Calculated properties

1. ordered Cd0.5Zn0.5S0.5Se0.5 (P3m1), under biaxial strain of +2% in the (0001) plane: HSE06@PBE calculated smallest direct gap 1.474 eV [experimental value: Cd0.5Zn0.5S0.5Se0.5 (wurtzite, P63mc): band gap = 2.43 eV (film, 300 K, optical transmission)]
2. ordered InP0.5As0.5 (P-4m2): r2SCAN+D3(BJ) calculated smallest direct gap 0.603 eV
3. Cu2Al2Se3Te (C2): HSE06 calculated smallest direct gap 1.956 eV
4. MgZnO2 (Pmc21): HSE06 calculated smallest direct gap 3.865 eV [experimental value: MgZnO2 (alloy, P63mc): band gap = 4.5 eV (film)]
5. ordered Cd0.5Zn0.5O (P3m1), under biaxial strain of +2% in the (0001) plane: HSE03 calculated smallest direct gap 1.252 eV
6. TiSi2O6 (C2): PBE calculated smallest direct gap 4.196 eV
7. gamma-germanium nitride: HSE06 calculated smallest direct gap 3.209 eV
8. LaY2AlO6 (P3m1): HSEsol calculated smallest direct gap 4.720 eV
9. S (sulfur) (P3121): HSEsol calculated smallest direct gap 3.118 eV
10. Li3PS4 (Pmn21): r2SCAN calculated smallest direct gap 3.171 eV
11. Sb2O3 (Pccn): PBEsol calculated smallest direct gap 1.956 eV [experimental value: optical gap = 3.32 eV (taking the transition as direct, at an unstated temperature, by diffuse reflectance, on a powder)]
12. cubic rubidium hexaiodoplatinate: HSE06 calculated smallest direct gap 1.223 eV [experimental value: optical gap = 1.33 eV (powder)]
13. double perovskite Ba2CaTeO6: HSE06@PBE calculated smallest direct gap 5.085 eV
14. Bi2Te3, sheet, +2% biaxial strain in its plane: LDA calculated smallest direct gap 1.125 eV
15. ordered In0.5Ga0.5S (P3m1), constrained to the InGaSe2 lattice: HSE06@PBE calculated smallest direct gap 1.299 eV
16. La3Si2N3O4 (Immm): PBE0 calculated smallest direct gap 3.333 eV